Calculated properties

body-centered tetragonal ZnO, -1.5% strain applied along the [100] axis / DFT-PBEsol (remark: without LO-TO splitting) / highest phonon wavenumber at q = 0 (without LO–TO splitting) 573 cm⁻¹ [lab value: ZnO (P63mc): highest zone-centre phonon = 552 cm⁻¹ (the silent B1 mode, at 10 K, by inelastic neutron scattering, on a single crystal)]
BN in F-43m / DFT (LDA) (remark: without LO-TO splitting) / highest phonon wavenumber at q = 0 (without LO–TO splitting) 1068 cm⁻¹ [lab value: highest zone-centre phonon = 1055 cm⁻¹ (zinc blende, UV Raman)]